DFT results

Task: estimate the LDA result for the point defect Sn_Bi in Au3Bi2KRb2 (No. 166) (1 in 8).
Answer: calculated gap between the highest occupied and lowest unoccupied levels 0.000 eV

Task: estimate the r2SCAN result for a neutral Li vacancy (site 2 of 2) in Li3IrO4 (P-1) (32-atom cell).
Answer: mean outward displacement of first-shell atoms from the defect site 0.070 Å and largest displacement magnitude among host-lattice atoms 0.121 Å

Q: What does PBEsol give for the point defect Rh_Ni in CoCuNiTi (No. 216) (1 in 8)?
A: The density of electronic states g(E) within roughly 0.4 eV on either side of the Fermi level is 0.576 states/eV per atom.

Task: estimate the mTASK result for the point defect Mn_Zn in Ba2O3Zn (No. 15) (1 in 4).
Answer: total magnetization of the cell 5 Bohr magnetons

Task: estimate the HSE06 result for the neutral point defect Ni_Y in yttrium nickelate (No. 167) (40-atom cell) (remark: doubtful).
Answer: total magnetization of the cell 5 Bohr magnetons and largest atomic spin magnetic moment 1.782 Bohr magnetons

Task: estimate the PET-OMAD-S (machine-learned potential) result for As7PSc3Y5 (No. 160).
Answer: K0 82 GPa

Task: estimate the vdW-DF3-opt2 result for Ag2GeS3 (No. 36).
Answer: calculated maximum bandgap in the neighbourhood of the Fermi energy 0.446 eV and calculated gap between the highest occupied and lowest unoccupied levels 0.446 eV
In experiments on Ag2GeS3 (Cmc21), the band gap is 1.98 eV (optical absorption edge).

Q: What does PBEsol give for the neutral point defect Rh_Zn in RhSnZn (No. 216) (24-atom cell)?
A: The density of electronic states g(E) within roughly 0.4 eV on either side of the Fermi level is 0.556 states/eV per atom.